* LaPN2 [C2/c, #15]: DFT-r2SCAN energy of formation -1.16 eV per atom
* Ta2Ga3Al3 [P-4m2, #115]: the Boltzmann equation for a metal (r2SCAN, scaled by Ziman's formula, with PBEsol's spin-orbit correction) phonon-limited resistivity at 77 K by Ziman's formula in r2SCAN, with any correction for spin-orbit coupling 4.58 μΩ cm
* In2GeS [I-42d, #122]: DFT-HSE06 calculated least direct gap 0.59 eV, density 4.98 g/cm³, energy above competing phases 37 meV/atom
* Cd4TeS3(102) slab [I-42m, #121]: r2SCAN+rVV10 ionization potential 5.99 eV
* Sn2Sb2Te4S [P-3m1, #164]: DFT-HSE06 calculated least direct gap 0.57 eV, density 5.98 g/cm³, energy above competing phases 31 meV/atom
* 1T-PtS2: r2SCAN+rVV10 volume 18.7 Å³ per atom [expt.: volume 18.26 Å³/atom (diffraction)]
* SrPtSi(110) slab [P213, #198]: DFT-r2SCAN surface energy 1.10 J/m²
* LiCo3Ga4 [Pmmm, #47]: DFT-r2SCAN density 7.92 g/cm³, energy above competing phases 57 meV/atom, cohesive energy 3.57 eV/atom, states at Fermi level 0.34 per eV per atom
* RbBiO2 [C2/c, #15]: DFT-r2SCAN (remark: without LO-TO splitting) top optical phonon 553 cm⁻¹
* NaCl-type GaN: DFT-HSE06 net moment 0.00 μB per atom
* CsTlCaO3 [Cmcm]: DFT-r2SCAN net moment 0.00 μB per atom
* Ag3P11 [Cm, #8]: DFT-HSE06 net moment 0.00 μB per atom